Calculated properties

Task: estimate the DFT (PBEsol) result for KScTe2 [P63/mmc, #194].
Answer: average electron effective mass 0.59 m_0

Task: estimate the DFT (PBEsol) result for SnGe2 [P-3m1, #164] (-0.5% (0001) biaxial strain).
Answer: V/N 26.5 Å³/atom

Q: What does hybrid DFT (HSE06) give for B20 RhGe?
A: The calculated band gap is 0.00 eV.
When it is measured, the band gap is 0 eV (a metal, no gap).

Task: estimate the PET-OMat-S (machine-learned potential) result for Cu3PTe4 [P-43m].
Answer: V/N 26.2 Å³/atom